Calculated properties

crystal  symmetry  case  theory  remark  result  experiment
Nb₂B  R3m, No. 160  -  SCAN  -  DOS within ~0.2 eV of E_F 0.708 states/eV per atom  -
PbGe₅  Imm2, No. 44  -  OFR2  -  volume per atom 25.3 Å^3/atom  -
Sr₂CdO₃  Immm, No. 71  -  PBEsol  doubtful  hole effective mass m_h* harmonically averaged over directions 1.097 m_e  -
CdZn5Se6  P3m1  -  PBEsol  -  minimum optical phonon frequency ω_min at the Γ point (imaginary modes negative) 27.64 cm^-1; Tr(κ_L)/3 at 300 K 6.948 W/m·K; κ_lat ⊥ c at 300 K 7.827 W/m·K; isotopically pure lattice thermal conductivity κ_pure at 300 K, averaged over x, y and z 7.182 W/m·K  CdZn5Se6 (alloy, F-43m): thermal conductivity = 3.946 W/(m K) (295 K, photopyroelectric diffusivity and effusivity)
Sc₄PAsBi₂  P2/m, No. 10  at 1.5 GPa  PBEsol  -  calculated band gap 0.00 eV  -
Na₂GeBr₃Cl  Amm2, No. 38  -  revTPSS  -  hole effective mass m_h* harmonically averaged over directions 1.495 m_e  -
NbNiRhAl₃  I4/mmm, No. 139  -  LDA  -  enthalpy of formation -0.68 eV/atom  -
Ti₆N₂O  P-31m, No. 162  -  r2SCAN+rVV10  -  volume per atom 12.2 Å^3/atom  -
Ag₉Cu  P4/mmm, No. 123  -  MGGAC  -  DOS within ~0.2 eV of E_F 0.253 states/eV per atom  -
GaBAs₂  P-4m2, No. 115  at 9 GPa  PBEsol  without LO-TO splitting  highest-frequency Γ mode without LO–TO splitting 653 cm^-1  -
Ge2STe  Cm  -1% biaxial strain in the (001) plane  r2SCAN0  -  calculated smallest valence-to-conduction band gap at the same k-point 1.397 eV  -
CdMgSSe  R3m, No. 160  -1.5% biaxial strain in the (0001) plane  DD-r2SCANH  -  calculated band gap 2.70 eV  -